{"compound": "TiNb₃O₈", "space_group": "Immm", "system": "at 8 GPa", "method": "revPBE", "theoretical band-gap energy [eV]": 0.0}
{"compound": "VNbN₂", "space_group": "P-6m2", "system": "+1% biaxial strain in the (11-20) plane", "method": "DFT-PBEsol", "theoretical band-gap energy [eV]": 0.0}
{"compound": "epsilon-InSe", "space_group": "P-6m2", "method": "B3PW91", "theoretical band-gap energy [eV]": 1.4, "measured": "band gap = 1.31 eV (4 K, near-band-edge photoluminescence peak)"}
{"compound": "FeAg", "space_group": "P4/mmm", "method": "DFT-PBEsol", "theoretical band-gap energy [eV]": 0.0}
{"compound": "HfSnO₄", "space_group": "Cmmm", "method": "WC", "theoretical band-gap energy [eV]": 2.3}
{"compound": "ordered ZnS₀.₅Se₀.₅", "space_group": "P3m1", "method": "GW (G0W0@PBEsol)", "theoretical band-gap energy [eV]": 2.5}
{"compound": "ordered Mg₀.₅Zn₀.₅O", "space_group": "Pmn2₁", "method": "GW (G0W0@PBE)", "theoretical band-gap energy [eV]": 3.3, "measured": "Mg0.5Zn0.5O (alloy): band gap = 4.5 eV (film, metastable solid solution)"}
{"compound": "HO", "space_group": "P4₁2₁2", "method": "r²SCAN+D3(BJ)", "theoretical band-gap energy [eV]": 4.9}